First-principles data

With PET-OMAD-S (machine-learned potential), we obtain for In$_{2}$AuBi$_{3}$ in Cm (remark: without LO-TO splitting) a top optical phonon of 130 cm⁻¹.

Calculations on Zr$_{2}$N$_{2}$Se in P6$_{3}$/mmc (at 12 GPa) with HSE06 (remark: without LO-TO splitting) yield a top optical phonon of 691 cm⁻¹.

With PBEsol, we obtain for Cs$_{2}$Ba$_{2}$BiSb in P$\bar{4}$m2 (remark: without LO-TO splitting) a top optical phonon of 101 cm⁻¹.

Calculations on InBiO$_{4}$ in P2/c with HSE06 (remark: without LO-TO splitting) yield a top optical phonon of 693 cm⁻¹.

With PET-OMat-S (machine-learned potential), we obtain for CaMg$_{2}$Ag$_{2}$ in I4/mmm (+2% biaxial strain in the (100) plane) (remark: without LO-TO splitting) a top optical phonon of 268 cm⁻¹.

Calculations on Ac$_{4}$N$_{2}$O$_{3}$ in C2/m with PBEsol (remark: without LO-TO splitting) yield a top optical phonon of 537 cm⁻¹.

Calculations on Cd$_{4}$Zn$_{3}$S$_{6}$Se in R3m (+1% biaxial strain in the (0001) plane) with PBEsol (remark: without LO-TO splitting) yield a top optical phonon of 327 cm⁻¹.

With PBEsol, we obtain for Ti$_{5}$Te in Cmmm (remark: without LO-TO splitting) a top optical phonon of 271 cm⁻¹.

With r2SCAN, we obtain for BaTeI in Immm (remark: without LO-TO splitting) a top optical phonon of 188 cm⁻¹.

With PBEsol, we obtain for Ba$_{3}$Sr$_{3}$P$_{3}$ICl$_{2}$ in Cm (-1.2% biaxial strain in the (001) plane) (remark: without LO-TO splitting) a top optical phonon of 252 cm⁻¹.

With AM05, we obtain for rutile tin dioxide (+1.6% uniaxial strain along [110], other dimensions held) (remark: without LO-TO splitting) a top optical phonon of 712 cm⁻¹. In the lab, unstrained SnO2 (rutile, P42/mnm) shows a highest zone-centre phonon of 779.2 cm⁻¹ (powder, Raman).

Calculations on BaAl$_{2}$As$_{2}$ in R$\bar{3}$m with MACE-MPA-0 (machine-learned potential) (remark: without LO-TO splitting) yield a top optical phonon of 386 cm⁻¹.